How well do first-principles methods describe α-Sm (R-3m)?

Lattice constant a. Calculations give 3.587 Å with MS2, 3.709 Å with BLYP, 3.68 Å with r²SCAN, 3.716 Å with PBE0, 3.625 Å with SCAN, 3.581 Å with GGA-PBEsol, 3.521 Å with LDA, 3.659 Å with GGA-PBE, 3.625 Å with OFR2, 3.593 Å with HSE06+D3, 3.705 Å with r²SCANh, 3.661 Å with BEEF-vdW, 3.709 Å with HSE06 and 3.729 Å with r²SCAN0. Measurements give 3.621 Å (α-Sm (rhombohedral), 298 K, hexagonal cell).

Longitudinal speed of sound. Calculations give 2.94 km/s with r²SCAN+rVV10, 3.02 km/s with GGA-PBE, 3.03 km/s with LDA, 2.94 km/s with r²SCAN, 3.03 km/s with rev-vdW-DF2, 3.03 km/s with revTPSS, 3.04 km/s with vdW-DF3-opt2, 3.03 km/s with vdW-DF-cx, 3.03 km/s with GGA-PBEsol, 3.1 km/s with rVV10, 3.04 km/s with optB88-vdW, 3.13 km/s with LAK, 3.02 km/s with MS2 and 2.98 km/s with BLYP. Experiment gives 2.875 km/s (293 K) and 2.89 km/s.

Lattice constant c. Calculations give 25.94 Å with vdW-DF3-opt2, 25.8 Å with vdW-DF-cx, 26.36 Å with r²SCAN+D4, 26.35 Å with GGA-PBE, 25.8 Å with GGA-PBEsol, 25.91 Å with PBE+D3, 26.64 Å with HSE06, 25.85 Å with MS2, 26.42 Å with rVV10, 25.98 Å with optB86b-vdW, 26.45 Å with r²SCAN, 25.39 Å with LDA, 26.84 Å with r²SCAN0 and 26.74 Å with PBE0. In the lab it is 26.25 Å (9R, hexagonal axes) and 26.249 Å (rhombohedral, Sm type, hexagonal axes).